Volume, by material and method

C3H2KN5O5 (P21/c)
- calculated, r2SCAN+rVV10: 11.09 Å³/atom
- expt.: 11.49 Å³/atom (173 K, diffraction)

GdMnB4 (Pbam)
- calculated, r2SCAN: 9.85 Å³/atom
- expt.: 9.87 Å³/atom (diffraction)

EuSc3(BO3)4 (C2/c)
- calculated, r2SCAN: 10.89 Å³/atom
- expt.: 10.93 Å³/atom (293 K, diffraction)

Cs2B6H6 (Fm-3m)
- calculated, r2SCAN: 15.68 Å³/atom
- calculated, PBEsol: 14.97 Å³/atom
- expt.: 15.62 Å³/atom (diffraction)